DFT results

galena (PbS) (space group Fm-3m) (+1% biaxial strain in the (110) plane) was studied in PET-MAD-S 1.6 (machine-learned potential) (remark: without LO-TO splitting), where its maximum zone-center phonon frequency (no LO-TO splitting) equals 75 1/cm. In the lab, unstrained PbS (Fm-3m) shows a highest zone-centre phonon of 65 cm⁻¹ (at 300 K). NaCl-type chromium monocarbide (-3% biaxial strain parallel to (001)) was studied in GGA-PBEsol (remark: without LO-TO splitting), where its maximum zone-center phonon frequency (no LO-TO splitting) equals 591 1/cm. SnPd$_{3}$Te$_{2}$Se$_{6}$ (space group P1) was studied in PET-OMAD-S (machine-learned potential) (remark: without LO-TO splitting), where its maximum zone-center phonon frequency (no LO-TO splitting) equals 212 1/cm. Within PET-OMat-S (machine-learned potential), Ta2AgO6 (space group P-1) (remark: without LO-TO splitting) is found to have a maximum zone-center phonon frequency (no LO-TO splitting) of 807 1/cm. BaPbTa2Se6 (space group P4/mmm) was studied in GGA-PBEsol (remark: without LO-TO splitting), where its maximum zone-center phonon frequency (no LO-TO splitting) equals 271 1/cm. Within GGA-PBEsol, AlScGe2O7 (space group C2) (remark: without LO-TO splitting) is found to have a maximum zone-center phonon frequency (no LO-TO splitting) of 916 1/cm. Within PET-OMat-S (machine-learned potential), TiNb$_{3}$P$_{4}$ (space group Pmm2) (remark: without LO-TO splitting) is found to have a maximum zone-center phonon frequency (no LO-TO splitting) of 394 1/cm. Within GGA-PBEsol, Sc$_{3}$Ni$_{2}$Al (space group P4/mmm) (remark: without LO-TO splitting) is found to have a maximum zone-center phonon frequency (no LO-TO splitting) of 302 1/cm. Lu2ZnPtO6 (space group C2/m) was studied in MACE-MPA-0 (machine-learned potential) (remark: without LO-TO splitting), where its maximum zone-center phonon frequency (no LO-TO splitting) equals 629 1/cm. ZnHfO$_{3}$ (space group R3c) was studied in PET-OMat-S (machine-learned potential) (remark: without LO-TO splitting), where its maximum zone-center phonon frequency (no LO-TO splitting) equals 736 1/cm. Within MACE-MPA-0 (machine-learned potential), Ba$_{3}$Sc$_{2}$Cu$_{2}$O$_{5}$S$_{2}$ (space group I4/mmm) (remark: without LO-TO splitting) is found to have a maximum zone-center phonon frequency (no LO-TO splitting) of 695 1/cm. Within HSE, Pt7Ni (space group Fm-3m) (remark: doubtful; without LO-TO splitting) is found to have a maximum zone-center phonon frequency (no LO-TO splitting) of 207 1/cm.